DFT results

[r²SCAN+rVV10] Al2TeSe2(100) surface [#9] (remark: may be polar): surface energy = 0.6 J/m2
[r2SCAN meta-GGA] Ac2MgGeO6 [#148]: density = 8.76 g/cm³, cohesive energy = 6.09 eV/atom
[r2SCAN meta-GGA] SbSiN(010) surface [#29]: ionization potential = 4.8 eV
[HSE06 hybrid DFT] La3BiSe3 [R3c]: calculated band gap = 0.8 eV
[r2SCAN meta-GGA] MgZnO2 [#33]: magnetic moment = 0.0 μB/atom
[r2SCAN meta-GGA] KBa14GdSc16O40 [#6]: bulk modulus = 107 GPa
[a hybrid's calculation of manganese's light (HSE06 ΔSCF on r²SCAN+U's structure, scaled to measurement)] CaGa2O4 (monocalcium gallate) [#33]: energy of Mn²⁺'s emission = 2.23 eV
[r2SCAN meta-GGA] Ca2HfZrO6 [#14]: highest vibration at Γ, with the longitudinal shift = 783 cm⁻¹
[r²SCAN+rVV10] TlAgCdTe2(101) surface [#62]: surface energy = 0.4 J/m2
[r2SCAN meta-GGA] Mn3Fe3Si2(11-20) surface [#160]: adsorption energy of O by r2SCAN = -1.20 eV, adsorption energy of N by r2SCAN = -0.88 eV, adsorption energy of N less that of O by r2SCAN = 0.33 eV
[HSE06 hybrid DFT] MnSiO3 [C2/c]: calculated band gap = 4.2 eV
[DD-RSH-CAM with spin-orbit coupling] Pt2ThO4 [#88]: calculated band gap = 2.1 eV
[HSE06 hybrid DFT] Ge (germanium) [#138]: calculated band gap = 1.0 eV
[r²SCAN+U, scaled to measurement] Li2ZnF4 [#65]: energy of Mn²⁺'s emission from r2SCAN+U = 1.80 eV
[r²SCAN+rVV10] In7As5Te3 [P3m1]: density = 5.66 g/cm³, energy above competing phases = 23 meV/atom, cohesive energy = 3.11 eV/atom
[r2SCAN meta-GGA] CaV2O5 [Pmmn]: shear modulus = 49 GPa, Young's modulus = 122 GPa
[r2SCAN meta-GGA] BaSc3Os2Ge [#129]: shear modulus = 35 GPa, Young's modulus = 88 GPa
[r2SCAN meta-GGA] NaFe2Ni [#63]: volume = 16 Å³/atom
[r²SCAN+rVV10] ZrInB [P-3m1]: volume = 17 Å³/atom
[r2SCAN meta-GGA] Ta3Co2Hg2(001) surface [#139]: surface energy = 0.7 J/m2
[r²SCAN+rVV10] Na3SrBi4OSe7 [#1]: magnetic moment = 0.0 μB/atom
[r2SCAN meta-GGA] Lu2Co3Ga(10-13) surface [#194]: surface energy = 1.7 J/m2
[r2SCAN meta-GGA] CsNbTeO6 [#91]: formation energy = -2.1 eV/atom
[r²SCAN+rVV10] ScAsO4 (scandium orthoarsenate) [#14]: density-of-states mass of the electrons = 0.56 mₑ, density-of-states mass of the holes = 2.27 mₑ, electrons' least distance to the next band, among the states near their edge = 0.95 eV, electron mass in the lightest direction = 0.48 mₑ, electron mass in the heaviest direction = 0.72 mₑ, distance from the electrons' edge to the other spin's = 0.00 eV
[r2SCAN meta-GGA] ScInAl2O6(100) surface [#26]: ionization potential = 5.7 eV
[r2SCAN meta-GGA] Ir3AuSn4 [Pmn21]: density = 12.87 g/cm³, energy above competing phases = 0 meV/atom, cohesive energy = 4.97 eV/atom, states at Fermi level = 0.44 per eV per atom
[DFT (PBEsol)] WPt3 [P-3m1]: density = 21.06 g/cm³, energy above competing phases = 149 meV/atom, states at Fermi level = 0.89 per eV per atom
[r²SCAN+rVV10] CaPbSe2 [#123]: density = 6.10 g/cm³, cohesive energy = 4.16 eV/atom
[r2SCAN meta-GGA] Ni2PtSe4 [R-3m]: formation energy = -0.3 eV/atom
[r²SCAN+rVV10] ZnInGa2As3Te [#36]: shear modulus = 33 GPa, Young's modulus = 85 GPa
[r²SCAN+rVV10] Ir2N [#164]: magnetic moment = 0.0 μB/atom
[the study of a defect (r²SCAN, against HSE06's band edges, with one trapped carrier's self-interaction removed)] GeO2 (germanium oxide) [#141], Ga atom occupying a Ge lattice site: defect's formation energy in mid-gap, under the growth that favours it = 1.17 eV